First-principles data

crystal, symmetry, system, method, remark, result, expt.
ordered AlP0.5As0.25Sb0.25, P-42m, -, HSE06@PBE, -, "calculated direct gap Eg,dir 1.202 eV", -
ordered CsGeCl1.5Br1.5, Cm, -, PET-OMat-S (machine-learned potential), -, isotropic shear modulus μ (Hill approximation) 4.91 GPa; Young's modulus (Voigt–Reuss–Hill average) 12.31 GPa; Poisson's ratio from the Hill-averaged bulk and shear moduli 0.253; longitudinal wave speed cL in a polycrystal 2.080 km/s; vt (polycrystal) 1.196 km/s; Debye temperature (elastic) 119.1 K, -
BaCrKO3, Cmce, -, PBE+U, -, a-axis length 5.904 Å; cell length b 11.64 Å; c-axis lattice parameter 13.04 Å, -
Al2Ga, P-3m1, -, vdW-DF2, doubtful: it includes the strain energy of another functional's geometry, E_f 0.1 eV/atom, -
β-Si2W, -, -, DFT-HSE06, -, "calculated direct gap Eg,dir 1.201 eV", -
As2Mn2Sr, P-3m1, -2% isotropic strain within the (0001) plane, DFT-PBEsol, not the ground state, a-axis length 3.883 Å; c-axis lattice parameter 7.357 Å; density 6.005 g/cm^3; mean nearest-neighbor separation 2.512 Å; shortest Mn–X distance (X in the first shell) 2.375 Å; maximum first-shell Mn–neighbour separation r_max 2.387 Å, "As2Mn2Sr (trigonal, corrugated honeycomb Mn layers, P-3m1): a = 4.29, c = 7.24 Å (single crystal, 5 K, single-crystal neutron diffraction)"
ordered Sn0.5Ge0.25Si0.25, P-4m2, -0.5% isotropic strain within the (001) plane, PET-OMat-S (machine-learned potential), -, "E_strain 0.374 meV atom⁻¹; average in-plane normal stress (+ tensile, − compressive) -0.416 GPa", -
GeTa2Te, Imm2, +1.5% isotropic strain within the (010) plane, DFT-PBEsol, -, mean atomic volume 19 Å³/atom, -
C2Si, P3m1, -2.4% isotropic strain within the (0001) plane, DFT-PBE, -, lattice strain Δd/d0 of the (0001) planes 0.508 %, -
Ba3O9SnTi2, P4/mmm, external pressure of 15 GPa, DFT-PBEsol, doubtful, hole conductivity effective mass (directional harmonic mean) 1.114 m0, -
ordered SnS0.125Se0.5Te0.375, Pm, same cell size and shape as Ge8SSe4Te3, r2SCAN+rVV10, -, average DOS within approximately ±0.4 eV of the Fermi level 0.105 states/eV per atom, -
Co3Fe, P4/mmm, same cell size and shape as Pt3Fe, DFT-r2SCAN, -, total magnetic moment per atom 1.4 Bohr magnetons per atom, -